Simulation summary

We ran PW91 on CaCl$_2$ in #225 and found that its V/N is 25.4 A^3/atom. As measured, CaCl2 (Pnnm) has a volume of 28.09 Å³/atom (diffraction).